L12-ordered IrMn₃ by LAK → spin moment of manganese 3.97 μ_B [measured: ordered moment 2.6 μB (L12 (AuCu3 type), for Mn)]
MnCsBr₃ in P6₃/mmc by DFT (LDA) → spin moment of manganese 4.17 μ_B [measured: ordered moment 3.5 μB (CsNiCl3 type, for Mn, 4.5 K)]
Heusler SnMnPd₂ by BEEF-vdW → spin moment of manganese 4.09 μ_B [measured: ordered moment 4.2 μB (for Mn)]
α-MnAs by revTPSS → spin moment of manganese 2.87 μ_B, spin moment of arsenic 0.12 μ_B [measured: ordered moment 3.5 μB (NiAs type, powder, for Mn, 130 K, magnetic form factor extrapolated to zero scattering vector, neutron diffraction), ordered moment 0.23 μB (NiAs type, for As, magnitude only, polarized neutron diffraction)]
Heusler MnRu₂Ge by vdW-DF-cx → spin moment of manganese 2.97 μ_B [measured: ordered moment 3.8 μB (for Mn, neutron diffraction)]
calcite-type MnCO₃ by PBE+U → spin moment of manganese 4.33 μ_B [measured: ordered moment 5 μB (calcite, for Mn)]
Mn3Al2Si3O12 in Ia-3d by PBE0 → spin moment of manganese 4.36 μ_B
rock-salt MnS by rVV10 → spin moment of manganese 4.07 μ_B [measured: ordered moment 5 μB (α, for Mn, low temperature, neutron diffraction)]
K₂Mn(SO₄)₂·2H₂O in P1̄ by vdW-DF3-opt2 → spin moment of manganese 4.15 μ_B
MnBi₂Te₄ in R3̄m by r2SCAN+D3 (remark: D3 may have made this false) → spin moment of manganese 4.47 μ_B [measured: ordered moment 4.04 μB (for Mn, 10 K, neutron powder diffraction)]
spinel V₂MnO₄ by revTPSS → spin moment of manganese 3.74 μ_B, spin moment of vanadium 1.39 μ_B [measured: ordered moment 4.2 μB (for Mn, roughly, at 5 K, by neutron diffraction, on a powder), ordered moment 1.3 μB (for V, roughly, at 5 K, by neutron diffraction, on a powder)]
Sn₂Mn in I4/mcm by vdW-DF3-opt2 → spin moment of manganese 2.41 μ_B [measured: ordered moment 2.33 μB (tetragonal, for Mn, 4.2 K)]
chalcopyrite MnGeAs₂ by vdW-DF3-opt2 → spin moment of manganese 3.63 μ_B
thortveitite-type Mn₂P₂O₇ by DFT (LDA) → spin moment of manganese 4.02 μ_B
crednerite MnCuO₂ by r2SCAN+rVV10 → spin moment of manganese 3.25 μ_B [measured: ordered moment 3.03 μB (for Mn, 4 K, neutron powder diffraction)]
SnMn₃ in P6₃/mmc by optB86b-vdW → spin moment of manganese 2.44 μ_B [measured: ordered moment 2.54 μB (single crystal, for Mn, single-crystal neutron diffraction at 300 K)]
Heusler AlVMn₂ by OFR2 → spin moment of manganese 1.49 μ_B, spin moment of vanadium 0.88 μ_B [measured: ordered moment 1.5 μB (L21, for Mn, 298 K, neutron powder diffraction), ordered moment 0.9 μB (for V, by neutron diffraction)]
Ga₄Mn in Im3̄m by AM05 → spin moment of manganese 0.94 μ_B [measured: ordered moment 0.8 μB (cubic PtHg4 type, for Mn, 1.5 K, neutron powder diffraction)]
MnCu₆La₄S₁₀ in P1̄ by r2SCAN0 → spin moment of manganese 4.50 μ_B
MnBaO₃ in P6₃mc by r2SCAN+U → spin moment of manganese 2.54 μ_B [measured: MnBaO3 (P63/mmc): ordered moment 1.31 μB (for Mn, 1.7 K, neutron powder diffraction)]
tetragonal Mn₂Sb in P4/nmm by RPBE → spin moment of manganese 3.64 μ_B [measured: ordered moment 3.87 μB (Cu2Sb type, for Mn, site M(II))]
half-Heusler SnIrMn by DFT (LDA) → spin moment of manganese 3.13 μ_B
AlMnCu₂ Heusler alloy in Fm3̄m by HSE06+D3 → spin moment of manganese 4.04 μ_B [measured: ordered moment 4 μB (Heusler, for Mn)]
InMnCu₂ in Fm3̄m by r2SCANh → spin moment of manganese 4.18 μ_B
spinel Fe₂MnO₄ by optB88-vdW → spin moment of manganese 3.03 μ_B, spin moment of iron 3.58 μ_B [measured: ordered moment 4.6 μB (spinel, for Mn, 4.2 K, tetrahedral A-site average, about 81% Mn, rest Fe, neutron diffraction), ordered moment 4.6 μB (spinel, powder, for Fe, 4.2 K, mean over octahedral B site, mostly Fe, some Mn, neutron diffraction)]
α-MnMoO4 in C2/m by r2SCANh → spin moment of manganese 4.15 μ_B
Mn₄Be₃Si₃O₁₂S in P4̄3n by PBE+D3 (remark: D3 may have made this false) → spin moment of manganese 3.90 μ_B
MnNaF₃ in Pnma by r2SCANh → spin moment of manganese 4.24 μ_B
cubic MnKF₃ by DFT (r2SCAN) → spin moment of manganese 4.19 μ_B [measured: ordered moment 5 μB (perovskite, for Mn)]
sursassite Mn₂Al₃Si₃O₁₄H₃ by B3LYP → spin moment of manganese 4.29 μ_B
MnBaF₄ in Cmc2₁ by HSEsol → spin moment of manganese 4.18 μ_B [measured: ordered moment 4.8 μB (for Mn, neutron diffraction)]
tetragonal Mn₂B by rev-vdW-DF2 → spin moment of manganese 0.89 μ_B, spin moment of boron 0.00 μ_B